{"compound": "α-V2O5", "space_group": "Pmmn", "system": "(010) surface, 5.8 Å film", "method": "DFT-PBEsol", "mean distance to the nearest neighbour [Å]": 1.695, "distance between the film's outermost nuclei [Å]": 4.382, "shortest distance between two atoms [Å]": 1.591}
{"compound": "CoFe", "space_group": "Imma, #74", "method": "EAM (force field)", "volume [Å³/atom]": 11.4, "measured": "CoFe (Pm-3m): volume 11.66 Å³/atom (diffraction)"}
{"compound": "Ge₂Ta(0001)", "space_group": "P6₂22, #180", "system": "9.0 Å thick film", "method": "rev-vdW-DF2", "work function [eV]": 4.56}
{"compound": "L10 CoPt", "space_group": "P4/mmm", "method": "WC", "density of states within about 0.2 eV of the Fermi level [states/eV per atom]": 1.151, "mean Fermi velocity [10⁵ m/s]": 3.779, "spin polarisation near the Fermi level [%]": -63.76, "largest spin moment on one atom [μB]": 1.925, "measured": "ordered moment 1.7 μB (for Co, on a powder)"}
{"compound": "rock-salt InN", "space_group": "Fm-3m", "system": "(001) surface, 7.0 Å film", "method": "DFT (LDA)", "density of states within about 0.2 eV of the Fermi level [states/eV per atom]": 0.198}
{"compound": "AlInN₆Sc₄(010)", "space_group": "Cmmm, #65", "system": "20.2 Å thick film", "method": "LDA (VWN)", "theoretical smallest direct gap [eV]": 0.327}
{"compound": "Al₂SSe", "system": "neutral missing Se atom (v_Se) in a sheet, calculated in a cell of 36 atoms", "method": "DFT-r2SCAN", "remark": "doubtful", "electron affinity [eV]": 4.18}
{"compound": "Zn4ZrSb2As2", "space_group": "P4/mmm", "method": "DFT (LDA)", "density of states within about 0.4 eV of the Fermi level [states/eV per atom]": 0.302}
{"compound": "RbTlSnF6", "space_group": "P3m1", "system": "(11-20) surface, 12.4 Å film", "method": "DFT-HSE06", "ionization potential [eV]": 8.62}
{"compound": "Au3AgIn", "space_group": "P3m1", "system": "(11-20) surface, 9.2 Å film", "method": "DFT-PBE", "work function [eV]": 4.61}
{"compound": "Co₂GeSi(100)", "space_group": "P2₁, #4", "system": "18.1 Å thick film", "method": "PW91", "theoretical band gap [eV]": 0.00}
{"compound": "CSi", "space_group": "R3m, #160", "system": "-1% biaxial strain in the (111) plane", "method": "PBEsol+D3(BJ)", "theoretical widest gap near the Fermi level [eV]": 1.186, "theoretical gap between filled and empty levels [eV]": 1.186, "measured": "unstrained CSi (4H): band gap 3.2 eV (approximate value)"}
{"compound": "Al2O3", "space_group": "R3m", "system": "Cl substituting for O (site 2 of 3), 1 in 21", "method": "DFT-PBEsol", "remark": "doubtful", "substitution energy [eV]": 6.55}
{"compound": "AlAs₂Ga₂P", "space_group": "Pm, #6", "system": "neutral antisite P on the Al sublattice (P_Al) (next to 1 As and 3 P), calculated in a cell of 24 atoms", "method": "DFT-PBEsol", "mean outward shift of the defect site's first shell of neighbours [Å]": -0.013, "largest shift of a host atom [Å]": 0.124}
{"compound": "CGe₃Si₄", "space_group": "P4̄3m, #215", "system": "neutral antisite C on the Ge sublattice (C_Ge), calculated in a cell of 32 atoms", "method": "SCAN", "density of states within about 0.4 eV of the Fermi level [states/eV per atom]": 0.077}
{"compound": "Ga5AlSb6", "space_group": "P3m1", "system": "neutral Al interstitial, 36-atom cell", "method": "DFT-r2SCAN", "largest shift of a host atom [Å]": 0.227}
{"compound": "AlAs₂Ga₅P₄", "space_group": "P3m1, #156", "method": "DFT-r2SCAN", "remark": "doubtful: it includes the strain energy of another functional's geometry", "formation energy [eV/atom]": -0.50}
{"compound": "CoFe₂Ni", "space_group": "I4/mmm, #139", "method": "DFT-PBE", "magnetic moment [μB/atom]": 1.87}
{"compound": "Ni2TlS2", "space_group": "I4/mmm", "system": "(101) surface, 3.6 Å film", "method": "DFT-r2SCAN", "surface energy [J/m2]": 0.39}
{"compound": "AsGaInN(112̄0)", "space_group": "P3m1, #156", "system": "5.6 Å thick film", "method": "DFT (LDA)", "remark": "doubtful: it includes the strain energy of another functional's geometry", "surface energy [J/m2]": 0.82}
{"compound": "ZnGeN2", "space_group": "R-3m", "system": "neutral Ge vacancy, 28-atom cell, from the pure elements", "method": "PBEsol+D3", "remark": "doubtful: it includes the strain energy of another functional's geometry", "formation energy [eV]": 5.40}
{"compound": "Ca2Y2CAs2", "space_group": "P-6m2", "system": "neutral C vacancy, 28-atom cell", "method": "DFT-PBEsol", "mean outward shift of the defect site's first shell of neighbours [Å]": 0.135, "largest shift of a host atom [Å]": 0.170}
{"compound": "Mn₂O₁₂Sr₄TiZr", "space_group": "I4/mmm, #139", "method": "DFT-PBEsol", "remark": "not the ground state", "largest spin moment on one atom [μB]": 2.541}
{"compound": "WMoSi4", "space_group": "Cmmm", "system": "neutral Si-on-Mo antisite, 48-atom cell, from the pure elements", "method": "DFT-r2SCAN", "formation energy [eV]": 6.29}